Simulation summary

La5As2O10(N3) (space group C2/m) by r2SCAN+rVV10 (remark: without LO-TO splitting) => highest Γ-point phonon frequency 2166 cm⁻¹
CdRb2F4 (space group I4/mmm, #139) by r2SCAN+rVV10 (remark: without LO-TO splitting) => highest Γ-point phonon frequency 449 cm⁻¹
Li2ZnBr4 (space group Pmn21) by r2SCAN+rVV10 (remark: without LO-TO splitting) => highest Γ-point phonon frequency 355 cm⁻¹
AlCaSiN3 (space group Cc, #9) by r2SCAN meta-GGA (remark: without LO-TO splitting) => highest Γ-point phonon frequency 925 cm⁻¹
Rb2NaScB2O6 (space group P-3m1, #164) by HSE06 hybrid DFT (remark: without LO-TO splitting) => highest Γ-point phonon frequency 1188 cm⁻¹
LiBH4 (space group P6_3mc, #186) by r2SCAN meta-GGA (remark: without LO-TO splitting) => highest Γ-point phonon frequency 2571 cm⁻¹
M-NbYO4 by HSE06 hybrid DFT (remark: without LO-TO splitting) => highest Γ-point phonon frequency 830 cm⁻¹ [measured: highest zone-centre phonon 815 cm⁻¹ (M fergusonite (monoclinic), powder, Raman-active modes only, Raman spectroscopy)]
rutile TiO2 (space group P42/mnm) by DFT (PBEsol) (remark: without LO-TO splitting) => highest Γ-point phonon frequency 795 cm⁻¹ [measured: highest zone-centre phonon 24.78 THz (rutile, B2g mode, Raman scattering)]
ThGeMoO7 (space group R3m) by r2SCAN meta-GGA (remark: without LO-TO splitting) => highest Γ-point phonon frequency 991 cm⁻¹
AsPS3 (space group P1, #1) by r2SCAN+D4 (remark: without LO-TO splitting) => highest Γ-point phonon frequency 473 cm⁻¹
IrSiAs3 (space group P2_1, #4) by r2SCAN meta-GGA (remark: without LO-TO splitting) => highest Γ-point phonon frequency 424 cm⁻¹
RbYMo2O8 (space group Pbcn) by r2SCAN meta-GGA (remark: without LO-TO splitting) => highest Γ-point phonon frequency 968 cm⁻¹
Be2RbF5 (space group P31m, #157) by r2SCAN meta-GGA (remark: without LO-TO splitting) => highest Γ-point phonon frequency 1012 cm⁻¹
Pb2LiNaTe3 (space group R3m, #160) by r2SCAN meta-GGA (remark: without LO-TO splitting) => highest Γ-point phonon frequency 314 cm⁻¹
NaAlPo2 (space group I4/mcm) by r2SCAN+rVV10 (remark: without LO-TO splitting) => highest Γ-point phonon frequency 309 cm⁻¹
AlOCl (space group Pmmn, #59) by r2SCAN+D4 (remark: without LO-TO splitting) => highest Γ-point phonon frequency 818 cm⁻¹
ScF3 (space group Pm-3m, #221) by r2SCAN meta-GGA (remark: without LO-TO splitting) => highest Γ-point phonon frequency 467 cm⁻¹ [measured: highest zone-centre phonon 520 cm⁻¹ (powder, infrared absorption band)]
Cd(SCN)2 (space group Pnnm) by r2SCAN meta-GGA (remark: without LO-TO splitting) => highest Γ-point phonon frequency 2212 cm⁻¹
TlAlV2O8 (space group C2/m) by r2SCAN meta-GGA (remark: without LO-TO splitting) => highest Γ-point phonon frequency 973 cm⁻¹
KAuSe (space group Cmme) by r2SCAN+rVV10 (remark: without LO-TO splitting) => highest Γ-point phonon frequency 249 cm⁻¹
ZnLu2Se4 (space group Fd-3m, #227) by r2SCAN+rVV10 (remark: without LO-TO splitting) => highest Γ-point phonon frequency 217 cm⁻¹
SrLaGaO4 (space group I4mm) by r2SCAN meta-GGA (remark: without LO-TO splitting) => highest Γ-point phonon frequency 653 cm⁻¹ [measured: SrLaGaO4 (alloy, I4/mmm): highest zone-centre phonon 663.2 cm⁻¹ (300 K, infrared reflectance fit)]
ZnCu2Br4 (space group P-42m, #111) by r2SCAN meta-GGA (remark: without LO-TO splitting) => highest Γ-point phonon frequency 205 cm⁻¹
KNbWO6 (space group Ima2) by r2SCAN meta-GGA (remark: without LO-TO splitting) => highest Γ-point phonon frequency 972 cm⁻¹